AgLiCl2 (space group R-3m), uniaxial strain ε = -2% along [0001] / PBE+D3(BJ) / average electron effective mass: 0.38 m_e
TiSiC2 (space group R3m) / r2SCAN meta-GGA / average volume per atom: 11.7 Å³/atom
VNbLi2O6 (space group R3) / GGA-PBEsol (remark: doubtful) / average electron effective mass: 3.35 m_e
SnTiNi4O8 (space group F-43m) / RPBE (remark: not the ground state) / highest spin moment of any atom: 1.539 μB
Y2Ba3S6 (space group I4/mmm), under +2.25% shear between [100] and [001] / PET-MAD-S 1.6+D3(BJ) (machine-learned potential) / energy relative to the unstrained structure: 0.617 meV atom⁻¹ / stress in shear: 0.287 GPa
AlAgTe2 (space group P-3m1), +1.5% equibiaxial strain in (0001) / GGA-PBE / calculated electronic band gap: 0.00 eV [observed: unstrained AlAgTe2 (I-42d): band gap 2.27 eV]
LiHS (space group Pmc21), -1% uniaxial strain along [010] / GGA-PBEsol / average volume per atom: 15.1 Å³/atom [observed: unstrained LiHS (Pmc21): volume 15.81 Å³/atom (diffraction)]
Sn4ZrS10 (space group P-3m1), +0.8% equibiaxial strain in (0001) / vdW-DF / energy relative to the unstrained structure: 1.222 meV atom⁻¹ / average in-plane stress (tensile positive): 0.936 GPa
W2Ta2ZrHf (space group Pmma) / DFT-LDA / average volume per atom: 18.3 Å³/atom
TiZrN2 (space group P4/mmm), at 4 GPa / GGA-PBE (remark: without LO-TO splitting) / ω_max(Γ): 570 1/cm
β-BeO, -2% equibiaxial strain in (001) / PBEsol+D3 / energy relative to the unstrained structure: 6.859 meV atom⁻¹ / average in-plane stress (tensile positive): -8.040 GPa
NbTaC2 (space group P-3m1) / PET-MAD-S 1.6 (machine-learned potential) / enthalpy of formation: -0.71 eV per atom